Calculated properties

SCAN predicts that UCdO4 (space group Cmmm) has a mean atomic volume of 14 Å3/atom. Measurements on it find a volume of 14.09 Å³/atom (diffraction).

rVV10 predicts that C4H12F4O2Te2Sn2 (space group P-1) (remark: without LO-TO splitting) has a highest Γ-point phonon frequency of 3076 cm^-1.

DD-r2SCANH gives C3Cl3N3 (space group C2/c) (at 2 GPa) a computed VBM–CBM gap of 6.8 eV.

vdW-DF-C09 predicts that intermetallic MoWPt4 (space group C2/m) ((100)-plane biaxial strain: -1.6%) has a density of states within about 0.2 eV of the Fermi energy of 0.563 states/eV per atom.

PBEsol gives the lead cadmium sulfide Pb2CdS3 (space group I4/mmm) ((110)-plane biaxial strain: +1.5%) a mean atomic volume of 25 Å3/atom.

PBEsol predicts that PuRh2Si2 (space group I4/mmm) (+2% biaxial strain in the (100) plane) (remark: not the ground state) has a computed VBM–CBM gap of 0.0 eV.

r2SCAN predicts that intermetallic TaPt6Pb (space group P4/mmm) has a mean atomic volume of 16 Å3/atom.

PBEsol gives Pb2Cd2SSe3 (space group Cm) a mean atomic volume of 24 Å3/atom.